First-principles data

According to PET-OMAD-S+D3(BJ) (machine-learned potential), orthorhombic ordered CsPbCl₁.₅I₁.₅ [Pmmm] has a volume of 40.4 Å³ per atom.
At the PET-OMAD-S (machine-learned potential) level, orthorhombic SrCaSi [Pnma] shows a volume of 29.2 Å³ per atom. In the lab, it shows a volume of 30.63 Å³/atom (diffraction).
At the PET-OMat-S (machine-learned potential) level, orthorhombic HfSnSe₄ [Cmmm] shows a volume of 27.5 Å³ per atom.
At the PBE level, monoclinic ordered Hf₀.₆Zr₀.₄N [C2/m] (-2.4% uniaxial strain parallel to [001]) shows a volume of 11.7 Å³ per atom.
According to PET-OMAD-S (machine-learned potential), hexagonal TaPbS₂ [P6₃/mmc] has a volume of 21.3 Å³ per atom.
At the PBE+D3(BJ) level, rhombohedral Mg₂PBr [R3m] shows a volume of 26.5 Å³ per atom.
At the PBEsol level, trigonal Co₂Ni₂VGe [P3m1] (P = 5 GPa) shows a volume of 10.8 Å³ per atom.
According to Stillinger-Weber (force field), Zn5Se4Te [I-4m2] has a volume of 24.0 Å³ per atom.
At the SevenNet-0 (machine-learned potential) level, trigonal ordered Ge₀.₂₅Si₀.₇₅ [P3m1] shows a volume of 21.3 Å³ per atom.
According to rev-vdW-DF2, tetragonal Sn₃CuO₄ [P4mm] has a volume of 17.5 Å³ per atom.
According to r2SCAN, hexagonal Mg₃BiPAs₂ [P6̄m2] (P = 1.5 GPa) has a volume of 28.5 Å³ per atom.
According to PET-OMAD-S (machine-learned potential), RhSi [P21/c] (-1.2% uniaxial strain along [001]) has a volume of 12.9 Å³ per atom. Experiment gives unstrained RhSi (P21/c) a volume of 13.04 Å³/atom (diffraction).
According to PBEsol, delta-hafnium nitride has a volume of 11.3 Å³ per atom. In the lab, it shows a volume of 11.53 Å³/atom (diffraction).
At the PBE level, hexagonal tungsten mononitride [P6₃/mmc] shows a volume of 10.1 Å³ per atom. In experiments on WN (P-6m2), the volume is 10.23 Å³/atom (diffraction).
At the PBEsol level, wurtzite aluminum arsenide [P6₃mc] shows a volume of 22.8 Å³ per atom. In experiments on AlAs (F-43m), the volume is 22.67 Å³/atom (diffraction).
At the PET-OMAD-S (machine-learned potential) level, monoclinic ordered CoGe₀.₅Si₀.₅ [P2₁] shows a volume of 11.2 Å³ per atom.
According to EAM (force field), monoclinic Pt₂AuAg [P2/m] (biaxial ε∥ = -1.5%, (001) plane) has a volume of 15.4 Å³ per atom.
At the MACE-MPA-0 (machine-learned potential) level, Ge2Sb2SeTe4 [Cm] (+0.8% biaxial strain in the (001) plane) shows a volume of 31.7 Å³ per atom.
At the MACE-MPA-0 (machine-learned potential) level, SrO2 [I4/mmm] shows a volume of 14.8 Å³ per atom. As measured, it has a volume of 13.76 Å³/atom (diffraction).
At the AM05 level, hexagonal Zr₃Mn₃Sn₂ [P6̄m2] shows a volume of 18.4 Å³ per atom.
According to rigid-ion Morse (force field), orthorhombic Ba₃ZrTi₂O₉ [Pmm2] (P = 8 GPa) (remark: doubtful) has a volume of 13.0 Å³ per atom.
At the PBEsol level, trigonal CoPtCu [P3m1] shows a volume of 12.6 Å³ per atom.
At the LDA level, ScGaN2 [R-3m] shows a volume of 10.1 Å³ per atom.
At the r²SCAN+rVV10 level, tetragonal AgInNb₂O₇ [I4̄m2] (P = 2.5 GPa) shows a volume of 13.8 Å³ per atom.